Simulation summary

When Cs2ThCl4IBr in Cm is calculated with DD-r²SCANH, the theoretical band gap is 6.8 eV.

When palladium diselenide in P2_1/c ((001)-plane biaxial strain: -1%) is calculated with TASK, the theoretical band gap is 0.3 eV. In the lab, unstrained PdSe2 (layered pentagonal, Pbca) shows a band gap of 0.49 eV (300 K, photoconductor spectral response).

We ran v2-sregTM on hafnium scandium titanium phosphide (Hf3ScTi4P4) in I4mm and found that its theoretical band gap is 0.0 eV.

When La2C2N4ClF in Pm is calculated with HSE06, the theoretical band gap is 4.5 eV.

We ran LAK on In2GaP2Sb in I-4m2 (at 1 GPa) and found that its theoretical band gap is 0.9 eV.

When Rb2Sb2STe3 in P1 is calculated with LDA, the theoretical band gap is 1.1 eV.

We ran HSE06 on intermetallic PdAuIn in Imma and found that its theoretical band gap is 0.0 eV.

We ran HSE06 on boron nitride in P-6m2 (under uniaxial strain of -1.5% in the [1-100] direction) and found that its theoretical band gap is 5.7 eV. In the lab, unstrained BN (P-6m2) shows an optical gap of 6.04 eV (deep-UV cryogenic micro-photoluminescence of the exciton).

We ran LDA (VWN) on calcium yttrium indium oxide (CaY2InO) in P4/mmm and found that its theoretical band gap is 0.0 eV.

We ran r²SCAN+rVV10 on titanium tungsten tantalum carbide (TiWTaC3) in P3m1 and found that its theoretical band gap is 0.0 eV.

When Zn2HgAsI3 in Pm is calculated with r²SCAN0, the theoretical band gap is 2.6 eV.

We ran LAK on intermetallic Nb2Ni in I4/mcm and found that its theoretical band gap is 0.0 eV.

When intermetallic Pt4Zn6LiAu in I4/mmm is calculated with HSE12s, the theoretical band gap is 0.0 eV.

We ran HSE06 on thiogallate-type cadmium aluminum selenide (at the lattice parameters of MgAl2Se4) and found that its theoretical band gap is 3.1 eV. Experimentally, unstrained CdAl2Se4 (I-4) has a band gap of 2.95 eV (single crystal, 295 K, transmittance and reflectance).

When lanthanum zirconium silicide (LaZrSi3) in P6_3/mmc (at the lattice parameters of LaTaSi3) is calculated with r2SCAN, the theoretical band gap is 0.0 eV.

When intermetallic TaNbCuAl3 in R3m (under uniaxial strain of -1% in the [1-100] direction) is calculated with HISS, the theoretical band gap is 0.0 eV.